Calculated properties

Calculations on ReCa2LiH6 [Fm-3m, #225] with DFT-r2SCAN yield a bulk modulus B0 of 73 GPa. With DFT-r2SCAN, we obtain for defect chalcopyrite manganese selenogallate a max. atomic moment of 4.30 μB, a spontaneous magnetization of 0.00 T and an energy gain of the FM state over the most stable alternative spin configuration of -8 meV per magnetic atom. Measurements on it find an ordered moment of 4.8 μB (for Mn, neutron powder diffraction at 4.2 and 3 K). Calculations on WNa2Br6 [R-3, #148] with r2SCAN+rVV10 yield a magnetic moment per atom of 0.22 μB per atom. With DFT-r2SCAN, we obtain for NaVO3 [Pnma] a calculated density of 2.78 g/cc and a cohesive energy Ec of 5.34 eV/atom. When it is measured, the density is 2.92 g/cm³ (β, metamunirite, calculated from unit cell, X-ray).